At the r²SCAN level, tetragonal AlPO₄ [I-4, no. 82] (biaxially strained by +1% in the (001) plane) (remark: without LO-TO splitting) shows a highest Γ-point phonon frequency of 1122 cm^-1. At the PBEsol level, monoclinic ordered ZnS₀.₆Te₀.₄ [C2, no. 5] (uniaxial strain ∥ [010]: +1%) shows a calculated minimum direct band gap of 1.451 eV. At the LDA level, rhombohedral Y₂Sc₄InN₇ [R3m, no. 160] shows a calculated minimum direct band gap of 0.891 eV. According to r²SCAN, orthorhombic ZrSi₂O₆ [C222, no. 21] has an E_f of -3.13 eV/atom. When unstrained Al2O3 (corundum, R-3c) is measured, the highest zone-centre phonon is 751 cm⁻¹ (ceramic, Raman backscattering). At the rigid-ion Morse (force field) level, theta-Al₂O₃ [C2/m, no. 12] (uniaxial strain ∥ [010]: +1%) (remark: without LO-TO splitting) shows a highest Γ-point phonon frequency of 929 cm^-1. At the PBEsol level, Ga3As2Sb [Imm2] shows a Hill-averaged shear modulus G_H of 37.96 GPa, a VRH Young's modulus of 94.24 GPa, a Poisson's ratio ν_H in the Hill approximation of 0.241, an estimated Vickers hardness (empirical correlation) of 5.732 GPa, a polycrystalline longitudinal elastic wave velocity v_l of 4.530 km s⁻¹ and a S-wave velocity of the polycrystalline material of 2.645 km s⁻¹. At the rSCAN level, trigonal Ga₂AlAs₃ [P3m1, no. 156] (biaxially strained by -0.75% in the (0001) plane) shows a calculated band-gap energy of 1.31 eV. At the HSE06 level, monoclinic TiNbNO₃ [P2₁, no. 4] shows a calculated minimum direct band gap of 3.568 eV. In experiments on unstrained Al2Cu (θ, I4/mcm), the density is 4.36 g/cm³. At the PBEsol level, trigonal Al₂Cu [P-3m1, no. 164] (biaxially strained by -1% in the (0001) plane) shows a lattice constant a of 2.804 angstrom, a lattice parameter c of 6.226 angstrom, a theoretical density of 4.604 g cm⁻³, a mean NN distance of 2.547 angstrom, a d_min(Al–first shell) of 2.547 angstrom and a distance from Al to its farthest first-shell neighbor of 2.807 angstrom. At the LDA level, orthorhombic LaScAl₂O₆ [Imm2, no. 44] shows an E_f of -3.68 eV/atom. According to LDA, hexagonal IrRh₂Co₉ [P-62m, no. 189] (biaxially strained by +1.5% in the (0001) plane) has a calculated band-gap energy of 0.00 eV. In the lab, Be (P63/mmc) shows a C44 of 163 GPa (hcp, 298 K), a Poisson's ratio of 0.08, a longitudinal speed of sound of 12600 m/s (hcp), a transverse speed of sound of 8.88 km/s (polycrystal, 295 K) and a Debye temperature of 1031 K (hcp, 298 K, calorimetric). According to MACE-MPA-0 (machine-learned potential), hexagonal Be [P6₃/mmc, no. 194] has an elastic modulus C44 of 160.5 GPa, a Poisson's ratio ν_H in the Hill approximation of 0.188, a polycrystalline longitudinal elastic wave velocity v_l of 13.40 km s⁻¹, a S-wave velocity of the polycrystalline material of 8.300 km s⁻¹ and a Debye temperature Θ_D from the average sound velocity of 1376 K. Experiment gives SbSI (phase not stated) a formation enthalpy of -25.4 kcal/mol, or -0.367 eV/atom (vapour pressure measurement). According to PET-OMAD-S+D3(BJ) (machine-learned potential), orthorhombic SbSI [Pnma, no. 62] (input geometry: Pna21, No. 33) has an E_f of -0.60 eV/atom. At the rev-vdW-DF2 level, monoclinic ordered GeS₀.₅Se₀.₂₅Te₀.₂₅ [Pm, no. 6] (biaxially strained by +2% in the (001) plane) shows a distance from Ge to its farthest first-shell neighbor of 2.621 angstrom and an ε_zz (z normal to the (001) plane) of -1.054 %. According to PET-OMat-S (machine-learned potential), trigonal MgCoO₂ [P3m1, no. 156] (remark: not the ground state) has an elastic modulus C44 of 36.77 GPa. According to r²SCAN, GeSi2N4 [R3m] (at 8 GPa) has an effective mass of electrons of 0.36 m₀. At the MACE-MPA-0 (machine-learned potential) level, hexagonal ErCo₄Si [P-6m2, no. 187] shows a Hill-averaged shear modulus G_H of 61.64 GPa, a VRH Young's modulus of 163.7 GPa, an elastic modulus C11 of 222.4 GPa, an elastic modulus C12 of 113.8 GPa, an elastic modulus C13 of 124.6 GPa and an elastic modulus C33 of 263.3 GPa. According to PBE, monoclinic ordered Mg₀.₂₅Zn₀.₇₅Sn₀.₅Si₀.₅N₂ [C2, no. 5] (uniaxial strain ∥ [100]: -1.2%) has a distance from Sn to its farthest first-shell neighbor of 2.079 angstrom and an average transverse strain of 0.334 %. At the PET-OMAD-S (machine-learned potential) level, SrMg2PAs [P4mm] shows an elastic modulus C11 of 85.91 GPa, an elastic modulus C12 of 10.41 GPa, an elastic modulus C13 of 27.96 GPa, an elastic modulus C33 of 61.98 GPa and an elastic modulus C44 of -4.53 GPa. At the PET-OMat-S (machine-learned potential) level, rhombohedral Zr₂RuNiSi₂ [R-3m, no. 166] shows a lowest Γ-point phonon frequency excluding acoustic modes (imaginary reported as negative) of 119.0 cm^-1. According to MACE-MPA-0 (machine-learned potential), cubic Li₂InPb [Fm-3m, no. 225] (remark: without LO-TO splitting) has a highest Γ-point phonon frequency of 252 cm^-1. Experiment gives unstrained Fe0.5Ni0.5 (alloy, Fm-3m) a saturation moment per atom of 1.65 μB (magnetisation). According to PBEsol, L10 NiFe [P4/mmm, no. 123] (uniaxial strain ∥ [001]: +3%) has a magnetic moment of 1.57 μB per atom. At the PBE0@PBE level, trigonal LiCaInF₆ [P-31c, no. 163] shows a calculated band-gap energy of 8.47 eV. According to WC, a sheet of MoSe2 has an E_f of -0.59 eV/atom.